Computed values

* Cs2ThBr5I in I4mm, +1.6% uniaxial strain along [100], other dimensions held: HSE06 calculated band-gap energy 4.87 eV
* Al2PSb in R3m: PBEsol calculated band-gap energy 0.29 eV
* TiIrCoIn in F-43m: HSE06 calculated band-gap energy 0.00 eV
* CuSc$_{2}$O in R3m, (0001) biaxial strain, ε = +1.5%: PBEsol calculated band-gap energy 0.00 eV
* calcium pyrovanadate (Ca$_{2}$V$_{2}$O$_{7}$) in C2/m: HSE06 calculated band-gap energy 4.73 eV [experimental value: Ca2V2O7 (P-1): band gap = 2.67 eV (powder, UV-visible absorption edge)]
* AuAg2Sn in C2/m: HSE06 calculated band-gap energy 0.00 eV
* HfNb$_{3}$S$_{8}$ in C2/m: vdW-DF3-opt2 calculated band-gap energy 0.00 eV
* ordered Hf$_{0.5}$Zr$_{0.5}$Zn in P4/mmm: HSE06 calculated band-gap energy 0.00 eV
* Ag$_{2}$LiAsSe$_{4}$ in I$\bar{4}$: HSE06 calculated band-gap energy 1.43 eV
* ScGaAlN$_{3}$ in I4mm: MN12-L calculated band-gap energy 1.60 eV
* Al$_{5}$N$_{2}$PAs$_{2}$ in R3m, pressure: 8 GPa: PBE0 calculated band-gap energy 0.40 eV
* CoSi in Immm, +1.12% shear strain between [010] and [001]: PBEsol calculated band-gap energy 0.00 eV
* Mo$_{2}$AuC in R$\bar{3}$m, same cell size and shape as Nb$_{2}$AuC: HSE06 calculated band-gap energy 0.00 eV
* Ti$_{2}$NiAl$_{3}$ in P3m1, same cell size and shape as Ti$_{2}$AgAl$_{3}$: HSE06 calculated band-gap energy 0.00 eV
* TiCo$_{2}$Al$_{3}$ in P4/mmm: HSE06 calculated band-gap energy 0.00 eV
* LaYSc$_{2}$Au$_{4}$Al$_{4}$ in C2/m, same cell size and shape as LaYSc$_{2}$Au$_{4}$Ga$_{4}$: vdW-DF2 calculated band-gap energy 0.00 eV
* Sr$_{2}$AuSb in Amm2: vdW-DF3-opt2 calculated band-gap energy 0.00 eV
* In3GaTe2S2 in Cm: HSE06+D3(BJ) calculated band-gap energy 1.26 eV
* SrCaMg4In2Sn2 in Amm2: HSE12 calculated band-gap energy 0.00 eV
* CoPtF$_{6}$ in R$\bar{3}$, (10$\bar{1}$0) biaxial strain, ε = -1.6%: r2SCAN+rVV10 calculated band-gap energy 1.67 eV
* stannite Ag$_{2}$CdSnS$_{4}$: LDA (remark: doubtful: the gap is so narrow that the bands may be crossed or inverted) calculated band-gap energy 0.06 eV
* RbI$_{2}$ in I4/mmm: B1WC calculated band-gap energy 2.62 eV
* CaAg2Ge2 in I4/mmm, +2% uniaxial strain along [110], other dimensions held: OFR2 calculated band-gap energy 0.00 eV
* ordered Cs$_{0.5}$K$_{0.5}$CaAs in P4mm, same cell size and shape as CsKCa$_{2}$P$_{2}$: DD-r2SCANH calculated band-gap energy 2.57 eV